According to r2SCAN meta-GGA, niobium subnitride (Nb2N) (space group #58) has a bulk modulus B of 264 GPa.
According to r2SCAN meta-GGA, Ga2Fe2ScC (space group #123) has a bulk modulus B of 129 GPa.
At the r2SCAN meta-GGA level, Ga4RhNi2La (space group #166) shows a bulk modulus B of 111 GPa.
According to r2SCAN meta-GGA, NiZn15 (space group P-6m2) has a bulk modulus B of 105 GPa.
According to r2SCAN meta-GGA, fluorite americium(IV) oxide has a bulk modulus B of 192 GPa. In the lab, it shows a bulk modulus of 205 GPa.
At the r2SCAN+U level, Mn2Tl2O7 (space group #227) shows a bulk modulus B of 196 GPa.
According to r2SCAN meta-GGA, Pt4Hf3Sb4 (space group #121) has a bulk modulus B of 128 GPa.
At the r2SCAN meta-GGA level, HfNbCoSi2 (space group C2/m) shows a bulk modulus B of 189 GPa.